Computed values

Q: What does r2SCAN+rVV10 give for Sr$_{2}$SF$_{2}$ in I4/mmm, no. 139?
A: The calculated band-gap energy is 4.0 eV.

Q: What does r2SCAN+U give for Bi$_{2}$Ba$_{2}$O$_{5}$ in P2$_{1}$/m, no. 11?
A: The calculated band-gap energy is 2.6 eV.

Q: What does HSE06 give for Cd$_{3}$Bi$_{2}$I$_{12}$ in P-31m, no. 162?
A: The calculated band-gap energy is 3.2 eV.

Q: What does r2SCAN+rVV10 give for TeO2 in Ia-3?
A: The calculated band-gap energy is 1.6 eV.
As measured, TeO2 (P41212) has a band gap of 3.58 eV (powder, 295 K, diffuse reflectance).

Task: estimate the HSE06 result for BeGa2SnAs4 in Pmn21.
Answer: calculated band-gap energy 1.3 eV

Task: estimate the HSE06 result for Nb$_{2}$MgK$_{2}$O$_{4}$F$_{6}$ in Fmm2, no. 42.
Answer: calculated band-gap energy 3.5 eV

Task: estimate the HSE06 result for Cs2(N3)I in P4/mbm.
Answer: calculated band-gap energy 5.3 eV

Q: What does G0W0 with spin-orbit coupling give for As4S4 in C2/c?
A: The calculated band-gap energy is 2.9 eV.
Measurements on As4S4 (P21/c) find a band gap of 2.4 eV (single crystal, photoconductivity threshold).

Q: What does HSE06 give for MgAl2SnO6 in R3?
A: The calculated band-gap energy is 5.5 eV.

Task: estimate the HSE06 result for Cr$_{3}$Co$_{2}$O$_{12}$ in P2$_{1}$3, no. 198.
Answer: calculated band-gap energy 3.1 eV

Q: What does HSE06 give for tetragonal BaSrCu2TeSeF2 in P4/nmm, No. 129?
A: The calculated band-gap energy is 2.0 eV.

Task: estimate the r2SCAN result for Ti$_{2}$Hf$_{5}$NaSi$_{7}$Te$_{7}$ in C2/m, no. 12.
Answer: calculated band-gap energy 0.0 eV

Q: What does HSE06 give for zeta-vanadia?
A: The calculated band-gap energy is 3.0 eV.
Experiment gives V2O5 (Pmmn) a band gap of 2.34 eV.

Q: What does HSE06 give for InVO4 in Pnma?
A: The calculated band-gap energy is 4.8 eV.

Task: estimate the HSE06 result for GaAlGeO5 in Pnma.
Answer: calculated band-gap energy 4.2 eV

Task: estimate the HSE06 result for CsC5 in Cmmm.
Answer: calculated band-gap energy 0.0 eV

Q: What does HSE06 give for Mo$_{3}$NaSe$_{3}$ in Pnma, no. 62?
A: The calculated band-gap energy is 0.0 eV.

Q: What does r2SCAN give for PdIr$_{5}$RhMn$_{5}$Cr in P4/mmm, no. 123?
A: The calculated band-gap energy is 0.0 eV.

Task: estimate the HSE06 result for Lu$_{3}$GeV$_{7}$WO$_{24}$ in P1, no. 1.
Answer: calculated band-gap energy 2.6 eV

Task: estimate the HSE06 result for calcium difluoride in P4$_{2}$/mnm, no. 136.
Answer: calculated band-gap energy 9.0 eV
Measurements on CaF2 (fluorite, Fm-3m) find a band gap of 12.0 eV.

Task: estimate the HSE06 result for CdSiAsP in I2$_{1}$2$_{1}$2$_{1}$, no. 24.
Answer: calculated band-gap energy 1.8 eV

Task: estimate the r2SCAN+rVV10 result for Ba2Bi in I4/mmm.
Answer: calculated band-gap energy 0.0 eV

Task: estimate the r2SCANh result for bismuth trioxide in P2$_{1}$2$_{1}$2, no. 18.
Answer: calculated band-gap energy 3.3 eV
In the lab, Bi2O3 (phase not stated) shows a band gap of 2.8 eV (300 K, direct).

Q: What does HSE06 give for Ba8Sr8Ca7GdBiMo7O48 in P1?
A: The calculated band-gap energy is 3.6 eV.